LaCo2SbAs (#42) was studied in HSE06, where its magnetization M equals 0.8 Bohr magnetons per atom. As measured, LaAgSb2 (P4/nmm) has a = 4.391, c = 10.848 Å (tetragonal ZrCuSi2-type, powder XRD). LaAgSb2 (P4/nmm) was studied in r2SCAN, where its ρ equals 7.568 g/cm^3, its mean NN distance equals 3.040 Å, its cell parameter a equals 4.403 Å, its cell parameter along the c axis equals 11.10 Å and its average distance from the Ag site to its 4 nearest neighbors equals 2.880 Å. Within MACE-MPA-0 (machine-learned potential), NaBa2TaO5 (sodium barium tantalum oxide) (#71) (remark: doubtful: the cell is unstable against strain in DFT) is found to have a Hill-averaged shear modulus GH of 15.64 GPa, a modulus of elasticity (Hill average) of 44.02 GPa, a Voigt-Reuss-Hill Poisson ratio ν_VRH of 0.407, a vL (polycrystal) of 4.187 km s⁻¹, a transverse elastic wave velocity in the polycrystal of 1.655 km s⁻¹ and a Debye temperature (elastic) of 212.8 K. Within HSE06, NaAuC2 (sodium gold carbide) (#123) is found to have a ρ of 5.395 g/cm^3, a mean NN distance of 1.803 Å, a cell parameter a of 3.795 Å and a cell parameter along the c axis of 5.214 Å.